Crystal	Space group	Case	measured	Theory	V/N [A^3/atom]
Sc₅Al₂N₇	#12	ε_biax = -1% in the (001) plane	-	PET-OMat-S (machine-learned potential)	11
BaPbZr₂O₆	#123	under 6 GPa pressure	-	SevenNet-0+D3(BJ) (machine-learned potential)	14
LuYAl₂O₆	#123	-	-	GGA-PBE	10
ordered Hf₀.₅Ti₀.₅Si₀.₅Ge₀.₅	#25	-	-	GGA-PBE	17
zinc-blende InP	F-43m	+2% uniaxial strain along [111]	unstrained InP (F-43m): volume = 25.41 Å³/atom (diffraction)	RPBE	27
ScCdGe	#186	-	-	r²SCAN	20
KCu₂NbSe₄	#40	ε_biax = -0.8% in the (001) plane	unstrained KCu2NbSe4 (Ama2): volume = 25.42 Å³/atom (diffraction)	MACE-MPA-0 (machine-learned potential)	27
Ni4SiGe3	Pmn21	+1.5% uniaxial strain along [001]	-	PET-OMat-S (machine-learned potential)	13
rock-salt ZrN	#225	-2.4% uniaxial deformation along [110]	unstrained ZrN (Fm-3m): volume = 11.99 Å³/atom (diffraction)	GGA-PBEsol	12
InFeO3	R-3c	-	InFeO3 (P63/mmc): volume = 11.67 Å³/atom (296 K, diffraction)	GGA-PBEsol	10
SiS₂	#72	under 8 GPa pressure	SiS2 (I-42d) at ambient pressure: volume = 21.34 Å³/atom (diffraction)	PBE+D3(BJ)	18
ordered SnS₁.₂₅Se₀.₇₅	#160	-1.5% uniaxial deformation along [1-100]	-	GGA-PBEsol	24
ZnSnO₃	#12	-	-	MACE-MPA-0+D3(BJ) (machine-learned potential)	12
SiSe2	C2	-	SiSe2 (Ibam): volume = 28.28 Å³/atom (diffraction)	GGA-PBEsol	31
Hf₄AlN₃	#194	-	-	GGA-PBE	14
Cd2SSe	P-6m2	-	-	r²SCAN	22
Ni3Cu5	P2/m	-	-	SevenNet-0 (machine-learned potential)	11
ordered Cd₀.₈Zn₀.₂Se	#119	-	-	PBEsol+D3(BJ)	27
ZnGeO2	P4/nmm	-	-	DFT-LDA	13
Ti₂W₅	#69	+0.75% uniaxial deformation along [001]	-	PET-MAD-S 1.6 (machine-learned potential)	16
Zr5HfCN5	P3m1	-	-	GGA-PBEsol	12
Ta2Nb2VN5	C2/m	at 9 GPa	-	PET-OMAD-S (machine-learned potential)	10
In3ScO6	R3	-2.25% biaxial strain in the (0001) plane	-	GGA-PBE	13
SrBe₃O₄	#190	-	volume = 10.21 Å³/atom (diffraction)	r²SCAN	10